DFT results

r²SCAN predicts that B20 CoSi in P213 has a bulk elastic modulus of 246 GPa. As measured, it has a bulk modulus of 207 GPa.
r²SCAN+rVV10 gives rhombohedral RaB2O4 in #148 a bulk elastic modulus of 44 GPa.
r²SCAN gives tetragonal LaCo2Al2 in #139 a bulk elastic modulus of 59 GPa.
r²SCAN gives tetragonal TaNi2Pd in #139 a bulk elastic modulus of 236 GPa.
r²SCAN gives tetragonal W7Rh2Ga in #123 a bulk elastic modulus of 290 GPa.
r²SCAN gives monoclinic potassium cyanamide in #12 a bulk elastic modulus of 34 GPa.
r²SCAN+rVV10 gives trigonal MgCd3Sb8Si2Br16 in #164 a bulk elastic modulus of 15 GPa.
r²SCAN gives tetragonal Y3Ni2RhSb3 in #119 a bulk elastic modulus of 100 GPa.
r²SCAN predicts that tetragonal NaHf2TaAl10Si in #129 has a bulk elastic modulus of 92 GPa.
r²SCAN predicts that triclinic Sn9Sb6OSe2 in #1 has a bulk elastic modulus of 33 GPa.
r²SCAN gives CaNi4B in P6/mmm a bulk elastic modulus of 151 GPa.
r²SCAN gives cubic Ti5Ta3N8 in #229 a bulk elastic modulus of 303 GPa.